At the r²SCAN+D3(BJ) level, ZrS2 in P63mc (-1.5% biaxial strain in the (0001) plane) (remark: without LO-TO splitting) shows a highest zone-center phonon frequency of 366 cm-1. Measurements on unstrained ZrS2 (1T trigonal (phase I), P-3m1) find a highest zone-centre phonon of 332.7 cm⁻¹ (powder, Raman scattering).
At the r²SCAN level, Rb4SeTe in R-3m (remark: without LO-TO splitting) shows a highest zone-center phonon frequency of 104 cm-1.
At the r²SCAN+D3(BJ) level, Cd2Cl3Br in Pmm2, no. 25 shows a computed band gap of 3.18 eV.
According to PBEsol, Ni2TiSi in P6_3/mmc, no. 194 (keeping the ScNi2Si lattice) has a phonon-limited resistivity at 300 K of 51.0 μΩ cm.
At the r²SCAN+rVV10 level, Ir2Si3 in P63/mmc shows a volume of 15.1 Å³/atom.
According to HSE06, ZnSiO3 (zinc metasilicate) in R3c, no. 161 has a formation energy of -2.18 eV/atom. Experiment gives ZnSiO3 (phase not stated) a formation enthalpy of -306.95 kcal/mol (298 K).
At the rVV10 level, PtSeTe in P3m1, no. 156 shows a lowest optical phonon at the zone centre (negative if imaginary) of 115.3 cm⁻¹.
At the HSE06 level, Zr3AlC2 MAX phase in P63/mmc shows a volume of 15.8 Å³/atom.
According to HSE06, CuPd2Fe in P4/mmm, no. 123 (uniaxially strained by +1.5% along [001]) has a computed band gap of 0.00 eV.
At the PBEsol level, Al3CuTi2 in R-3m, no. 166 (+1.5% equibiaxial strain in (11-20)) shows a lowest optical phonon at the zone centre (negative if imaginary) of 109.8 cm⁻¹.
According to HSE06+D3(BJ), ReTiS2Te2 in P3m1, no. 156 has a computed band gap of 0.00 eV.
At the HSE06+D3(BJ) level, Nb3VO10 in Pm (remark: doubtful: the cell and its end members may not have kept one structure) shows an energy of mixing from V2O5 and Nb2O5 in the Pmmn structure of 16.66 meV/atom.
According to PBEsol, CoAu2AgIn in P3m1 has a computed band gap of 0.00 eV.
At the PET-MAD-S 1.6 (machine-learned potential) level, rock-salt TiC in Fm-3m shows a volume of 10.3 Å³/atom. When TiC (Fm-3m) is measured, the volume is 10.13 Å³/atom (diffraction).
According to r²SCAN, InPdZrLi in F-43m, no. 216 has a volume of 17.2 Å³/atom.
According to PBEsol, Mo2Nb3 in I4/mmm, no. 139 has an elastic constant C33 of 378.4 GPa, an elastic constant C44 of 56.19 GPa, a Drude plasma energy (mean over directions) of 7.604 eV, a Drude plasma energy (in the basal plane) of 7.975 eV, a Drude plasma energy (along c) of 6.801 eV and a resistivity times mean free path, ρλ (mean over directions) of 6.684 10⁻¹⁶ Ω m².